At the PBE+D3(BJ) level, Hf2ZrS6 (R-3) shows a calculated smallest direct gap of 1.474 eV.

At the HSE06 level, the SnGeN₂ (010) surface (Ima2, #46) (11.7 Å film) shows a calculated smallest direct gap of 1.720 eV.

At the HSE06 level, the Hg₃S₂Te (112̄0) surface (P3m1, #156) (6.6 Å film) shows a calculated smallest direct gap of 1.549 eV.

At the HSE06 level, the NaSnN (112̄0) surface (P6₃mc, #186) (5.0 Å film) shows a calculated smallest direct gap of 1.034 eV.

At the PBEsol level, GeSiO₄ (P2₁/c, #14) shows a calculated smallest direct gap of 2.632 eV.

According to r2SCAN+rVV10, Sn2SSe (P21/m) has a calculated smallest direct gap of 1.050 eV.

At the PBE level, the rocksalt CaO (110) surface (6.8 Å film) shows a calculated smallest direct gap of 2.225 eV. Measurements on bulk CaO (NaCl structure, Fm-3m) find a smallest direct gap of 6.88 eV (2 K, at X).

At the r2SCAN+D3(BJ) level, the B1 NaF (001) surface (9.0 Å film) shows a calculated smallest direct gap of 6.707 eV. Measurements on bulk NaF (Fm-3m) find a band gap of 11.5 eV.

According to PBE0@PBE, the tetragonal AgGaS₂ (110) surface (8.2 Å film) has a calculated smallest direct gap of 3.542 eV. As measured, bulk AgGaS2 (I-42d) has a band gap of 2.7 eV (300 K, thermal gap).

At the PBE0@PBE level, a sheet of SnZnS2 (R3m) (4 layers) shows a calculated smallest direct gap of 1.877 eV.

At the LDA level, hexagonal GeO₂ shows a calculated smallest direct gap of 3.340 eV. As measured, it has a band gap of 6.6 eV (hexagonal, quartz type).

At the PBE level, the In₂AlP₂As (112̄0) surface (P3m1, #156) (4.2 Å film) shows a calculated smallest direct gap of 1.996 eV.

According to PBE, the MgZn₂S₂Se (100) surface (I4̄m2, #119) (6.0 Å film) has a calculated smallest direct gap of 2.161 eV.

According to HSE06@PBE, Hf₂PS₂Cl (Pm, #6) has a calculated smallest direct gap of 1.080 eV.

According to PBE, the GaAl₄P₅ (100) surface (I4̄, #82) (13.1 Å film) has a calculated smallest direct gap of 1.078 eV.

According to PBEsol, the CdZn₄Se₅ (100) surface (I4̄m2, #119) (4.0 Å film) has a calculated smallest direct gap of 2.119 eV. Experimentally, Cd0.2Zn0.8Se (alloy, zincblende, F-43m) has a band gap of 2.37 eV (film, 300 K, spectroscopic ellipsometry).

At the PBE0@PBE level, the 4H-SiC (101̄0) surface (10.7 Å film, hydrogen-capped) shows a calculated smallest direct gap of 4.225 eV. Measurements on bulk SiC (cubic, F-43m) find a smallest direct gap of 6.0 eV (300 K).

According to HSE06@PBE, the cubic double perovskite Ba₂YNbO₆ (110) surface (11.9 Å film) has a calculated smallest direct gap of 3.960 eV. Experiment gives bulk Ba2YNbO6 (Fm-3m) a band gap of 3.8 eV (powder, diffuse reflectance).

According to PBE, the Cu₂O (111) surface (Pn3̄m, #224) (9.8 Å film) has a calculated smallest direct gap of 0.550 eV. Experimentally, bulk Cu2O (cuprite, Pn-3m) has a band gap of 2.06 eV.

At the HSE06@PBE level, the (11-20) surface of CaGaGeH (P3m1) (10.4 Å film) shows a calculated smallest direct gap of 1.108 eV.

At the PBE level, YNaOS (P3m1, #156) shows a calculated smallest direct gap of 3.526 eV.

According to PBE0@PBE, Bi₃SbS₂Te₄ (Cm, #8) has a calculated smallest direct gap of 1.186 eV.

According to HSE06, a free-standing 2D crystal of BiSbSe₂Te (R3m, #160) (3 layers) has a calculated smallest direct gap of 0.366 eV. As measured, bulk BiSbSe2Te (tetradymite solid solution, R-3m) has a band gap of 0.3 eV (77 K, scanning tunneling spectroscopy).

At the WC level, WSSe (R3m, #160) shows a calculated smallest direct gap of 1.837 eV. Experimentally, WSSe (alloy, P63/mmc) has an optical gap of 1.77 eV (1 layer, micro-photoluminescence peak).

At the LDA (VWN) level, a free-standing 2D crystal of BiTeCl (P6₃mc, #186) (2 layers) shows a calculated smallest direct gap of 1.001 eV. Measurements on bulk BiTeCl (polar hexagonal layered, P63mc) find a band gap of 0.7 eV (optical spectroscopy).

At the HSE06@PBE level, the Ge₃STe₂ (010) surface (Cm, #8) (8.1 Å film) shows a calculated smallest direct gap of 1.193 eV.

At the HSE03 level, the InGa₂As₃ (010) surface (Imm2, #44) (6.2 Å film) shows a calculated smallest direct gap of 1.328 eV.

According to PBEsol, the Al₃As₂Sb (112̄0) surface (P3m1, #156) (4.1 Å film) has a calculated smallest direct gap of 1.842 eV.

At the HSE06@PBE level, the YNbO₄ (001) surface (P2/c, #13) (5.3 Å film) shows a calculated smallest direct gap of 6.030 eV. In experiments on bulk YNbO4 (monoclinic fergusonite, C2/c), the band gap is 4.56 eV (powder, 300 K, diffuse reflectance).

At the HSE06 level, AlCu₂InO₄ (P3̄m1, #164) shows a calculated smallest direct gap of 3.171 eV.

According to WC, the (11-20) surface of InBP2 (R3m) (7.4 Å film) has a calculated smallest direct gap of 0.812 eV.

According to HSE06, the Na₃ClI₂ (112̄0) surface (P3̄m1, #164) (6.6 Å film) has a calculated smallest direct gap of 4.080 eV.